{"compound": "Ga2NP", "space_group": "P3m1", "system": "+2.4% uniaxial strain along [0001]", "method": "DFT (LDA)", "near-Fermi-level density of states (DOS, window half-width ≈ 0.2 eV) [states/eV per atom]": 0.095, "strain energy per atom [meV per atom]": 6.216, "σ (uniaxial, tension positive) [GPa]": 5.409}
{"compound": "ZnMg5O6", "space_group": "Cmmm, No. 65", "system": "under 2.5 GPa", "method": "HSE06@PBE", "calculated energy band gap [eV]": 4.85}
{"compound": "TlNi2Eu2", "space_group": "P4/mbm, No. 127", "method": "PBE+U", "V/N [Å³/atom]": 23.2}
{"compound": "YCuCl4", "space_group": "P2/m, No. 10", "method": "optB88-vdW", "remark": "doubtful: it includes the strain energy of another functional's geometry", "heat of formation [eV per atom]": -1.84}
{"compound": "Mn2SeSO8", "space_group": "Amm2, No. 38", "system": "ferromagnetic", "method": "PBEsol+U", "V/N [Å³/atom]": 13.0}
{"compound": "SnCdO3", "space_group": "Pnma, No. 62", "method": "DFT (LDA)", "heat of formation [eV per atom]": -1.58}
{"compound": "BAs", "space_group": "P63/mmc", "method": "rev-vdW-DF2", "remark": "doubtful", "c lattice constant [Å]": 7.326}
{"compound": "Ni4ZrCe", "space_group": "F-43m, No. 216", "method": "PET-OMat-S (machine-learned potential)", "G_Hill [GPa]": 43.29, "modulus of elasticity (Hill average) [GPa]": 116.9, "elastic modulus C11 [GPa]": 175.3, "elastic modulus C12 [GPa]": 108.1, "elastic modulus C44 [GPa]": 51.26}
{"compound": "hexagonal VB2", "system": "+1.6% axial strain along [1-100] at fixed cross-section", "method": "WC", "calculated energy band gap [eV]": 0.00, "experiment": "unstrained VB2 (P6/mmm): band gap 0 eV (a metal, no gap)"}
{"compound": "TaPtS4", "space_group": "P2/m", "system": "at 6 GPa", "method": "PBE+D3(BJ)", "V/N [Å³/atom]": 17.2}
{"compound": "PbGeCl2I2", "space_group": "R-3m, No. 166", "method": "optB88-vdW", "conduction-band effective mass [m₀]": 0.61}
{"compound": "Mo3TaS8", "space_group": "P-6m2, No. 187", "method": "PBE+D3(BJ)", "heat of formation [eV per atom]": -1.05}
{"compound": "Si5C3Ge2", "space_group": "Imm2, No. 44", "system": "+3% axial strain along [001] at fixed cross-section", "method": "DFT (LDA)", "calculated energy band gap [eV]": 0.00}
{"compound": "GaAlCu2O4", "space_group": "P-3m1, No. 164", "method": "DFT-PBE", "G_Hill [GPa]": 67.83, "modulus of elasticity (Hill average) [GPa]": 178.1, "elastic modulus C11 [GPa]": 250.4, "elastic modulus C12 [GPa]": 77.32, "elastic modulus C13 [GPa]": 88.38}
{"compound": "beta-SiC", "method": "vdW-DF-cx", "V/N [Å³/atom]": 10.6, "experiment": "volume 10.35 Å³/atom (diffraction)"}
{"compound": "HgCdSSe", "space_group": "R3m, No. 160", "system": "+1.6% uniaxial deformation along [0001]", "method": "DFT-PBEsol", "unit-cell parameter a [Å]": 4.214, "c lattice constant [Å]": 21.04, "volumetric mass density [g/cm3]": 6.526, "average nearest-neighbour interatomic distance [Å]": 2.567, "shortest S–X distance (X in the first shell) [Å]": 2.536, "distance from S to its farthest first-shell neighbor [Å]": 2.573}
{"compound": "CoSb2Te4", "system": "sheet, +1.5% biaxial strain in its plane", "method": "DFT-PBEsol", "E_vac − EF [eV]": 4.22}
{"compound": "IrFeVGe", "space_group": "F-43m, No. 216", "method": "DFT (LDA)", "remark": "not the ground state", "magnetic moment per atom [μB per atom]": 0.46}
{"compound": "Ge3SiO8", "space_group": "R-3, No. 148", "system": "(0001) plane strained biaxially by -1.2%", "method": "DFT-PBEsol", "strain energy per atom [meV per atom]": 4.941, "average of the two in-plane principal stresses (tension taken as positive) [GPa]": -7.601}
{"compound": "YLuO3", "space_group": "P-3m1", "method": "MACE-MPA-0 (machine-learned potential)", "V/N [Å³/atom]": 13.3}
{"compound": "AlIn4PAs4", "space_group": "I4mm, No. 107", "method": "DFT-PBE", "heat of formation [eV per atom]": -0.06}
{"compound": "In4Ga3P5As2", "space_group": "R3m", "method": "PET-OMAD-S (machine-learned potential)", "lowest q = 0 optical phonon frequency ν_opt (minus sign if imaginary) [cm^-1]": 31.01}
{"compound": "BiLi3S3", "space_group": "R3c, No. 161", "system": "under 5 GPa", "method": "DFT-PBE", "calculated smallest valence-to-conduction band gap at the same k-point [eV]": 2.547}
{"compound": "VTiO4", "space_group": "Cmmm, No. 65", "system": "keeping the TiNbO4 lattice", "method": "DFT-PBEsol", "average nearest-neighbour interatomic distance [Å]": 1.956, "mean bond length between the V site and its 6 nearest neighbours [Å]": 1.975}
{"compound": "MgAl2CGe", "space_group": "P3m1", "system": "at 4.5 GPa", "method": "PET-OMat-S (machine-learned potential)", "V/N [Å³/atom]": 14.9}
{"compound": "Zr2Hf3O10", "space_group": "I4/mmm, No. 139", "method": "DFT-r2SCAN", "unit-cell parameter a [Å]": 3.575, "c lattice constant [Å]": 25.29, "volumetric mass density [g/cm3]": 9.019, "average nearest-neighbour interatomic distance [Å]": 2.186, "shortest Hf–X distance (X in the first shell) [Å]": 2.183, "distance from Hf to its farthest first-shell neighbor [Å]": 2.185}
{"compound": "Y2GaBN4", "space_group": "Pm, No. 6", "method": "DFT (LDA)", "conduction-band effective mass [m₀]": 0.99}
{"compound": "PdSe", "space_group": "P42/m, No. 84", "method": "DFT-PBE", "unit-cell parameter a [Å]": 6.838, "c lattice constant [Å]": 7.010, "volumetric mass density [g/cm3]": 7.513, "average nearest-neighbour interatomic distance [Å]": 2.469, "minimum distance from Pd to any other atom [Å]": 2.460, "experiment": "a = 6.73, c = 6.91 Å (B34), density 7.8 g/cm³"}
{"compound": "In4PSb3", "space_group": "Cm", "method": "DFT-PBEsol", "unit-cell parameter a [Å]": 14.91, "lattice parameter b [Å]": 4.496, "c lattice constant [Å]": 7.791, "volumetric mass density [g/cm3]": 5.527, "average nearest-neighbour interatomic distance [Å]": 2.685, "lattice angle β of the conventional cell [°]": 100.1}
{"compound": "GaZnPtSr", "space_group": "R3m, No. 160", "method": "DFT-PBEsol", "unit-cell parameter a [Å]": 4.379, "c lattice constant [Å]": 16.08, "volumetric mass density [g/cm3]": 7.796, "average nearest-neighbour interatomic distance [Å]": 2.695}
{"compound": "In3PAsSb", "space_group": "Cm, No. 8", "method": "MACE-MPA-0 (machine-learned potential)", "remark": "without LO-TO splitting", "highest optical phonon frequency at Γ [cm^-1]": 299}
{"compound": "SnSiO4", "space_group": "Cmmm, No. 65", "system": "(100) plane strained biaxially by -1.5%", "method": "DFT-PBEsol", "calculated energy band gap [eV]": 2.30}